DFT results

DFT (PBEsol) gives L12 Ni3Fe a mean atomic volume of 10.6 Å^3/atom. When it is measured, the volume is 11.14 Å³/atom (diffraction). PBE+D3(BJ) predicts that V(Al)^0 (site 1 of 3) in Al3BP4 (Cm, #8) (32-atom cell, from the pure elements) (remark: doubtful: it includes the strain energy of another functional's geometry) has a formation energy E_f of 3.28 eV. DFT (PBEsol) gives Mg2AsI (R3m, #160) (remark: doubtful) a hole effective mass (harmonic mean over directions) of 0.314 mₑ. DFT (PBEsol) predicts that the (010) facet of Y2GaAlN4 (yttrium gallium aluminum nitride) (Cm, #8) (7.0 Å film) has an electron affinity of 2.10 eV. r2SCAN+D3(BJ) gives N(O) in tetragonal tin monoxide (12.5% N) an electronic density of states near the Fermi level (within about 0.4 eV) of 0.102 states/eV per atom. PBE+D3(BJ) gives the (11-20) surface of InGaSb2 (P3m1) (6.7 Å film) an electron affinity of 4.21 eV. DFT (PBE) predicts that GeHf2SnSi2N8 (Pm, #6) has a mean atomic volume of 14.2 Å^3/atom. DFT (PBEsol) gives intermetallic CoAg (P4/mmm, #123) an electronic density of states near the Fermi level (within about 0.4 eV) of 1.217 states/eV per atom, a spin polarisation of the electronic states near the Fermi level of -75.10 % and a maximum local spin moment of 1.756 μ_B. RPBE predicts that Cd2SSe (P4/mmm, #123) (remark: doubtful: it includes the strain energy of another functional's geometry) has a ΔH_f of -0.42 eV per atom. DFT (PBEsol) predicts that the (001) facet of silver (6.1 Å film) has an electronic density of states near the Fermi level (within about 0.2 eV) of 0.287 states/eV per atom. DFT (PBE) predicts that As(Si) in Ba3Al3SiGe2 (R32, #155) (1 in 4) has a substitutional energy of -0.63 eV. DFT (PBE) predicts that Bi2ScAlO6 (bismuth scandium aluminum oxide) (I4/m, #87) has an electron effective mass of 0.26 mₑ. DFT (PBEsol) predicts that the (100) facet of intermetallic RuNi2Al3 (Cmmm, #65) (6.1 Å film) has an E_surf of 2.14 J/m2. DFT (PBE) gives a neutral As-on-Br antisite in KSn2AsBr2 (P-6m2) (24-atom cell, from the pure elements) (remark: doubtful) a formation energy E_f of 2.45 eV. DFT (PBEsol) predicts that V(S)^0 (6-fold site) in a sheet of LiTa2S4 (lithium tantalum sulfide) (28-atom cell, from the pure elements) has a formation energy E_f of 3.91 eV. HSE06@PBE gives the (10-10) facet of aluminum nitride (16.1 Å film) an ionisation energy of 6.53 eV. Experiment gives AlN (P63mc) an ionisation energy of 9.5 eV (air-exposed epitaxial film, unchanged after sputter and anneal, synchrotron ARUPS). DFT (PBE) gives Au(Cd) in intermetallic CaCdZn (Ima2, #46) (25% Au) an electronic density of states near the Fermi level (within about 0.4 eV) of 0.560 states/eV per atom. RPBE+D3 predicts that a sheet of SnSTe has a work function of 5.02 eV. DFT (PBE) predicts that Zr3O (zirconium oxide) (P6_322, #182) has a lattice constant a of 5.652 angstrom and a unit cell dimension c of 5.218 angstrom. Experiment gives Zr3O (P6322) a = 5.617, c = 5.185 Å (powder, doped, neutron diffraction). PBE+D4 gives the (001) surface of alpha-cristobalite-like CO2 (P41212) (4.2 Å film) an electron affinity of 3.83 eV. DFT-LDA gives willemite-II silicon nitride (I-43d, #220) a mean atomic volume of 9.4 Å^3/atom. Experiment gives Si3N4 (P63/m) a volume of 10.39 Å³/atom (200 K, diffraction). optB88-vdW predicts that CoNiSi4 (P4/mmm) (under -1% of biaxial strain in the (001) plane) has an electronic density of states near the Fermi level (within about 0.4 eV) of 0.183 states/eV per atom. rev-vdW-DF2 predicts that an isolated sheet of SnGeSe2 (Pmc2_1, #26) (2 layers) has a cleavage energy E_cl of 0.52 J/m2. DFT (PBE) predicts that Si(Ga) (next to 1 In and 3 Se) in In2Ga2SSe3 (P3m1, #156) (under +1% of biaxial strain in the (0001) plane (on the ordered crystal's own axes), 1 in 8) (remark: doubtful: it includes the strain energy of another functional's geometry) has a substitutional energy of 1.60 eV.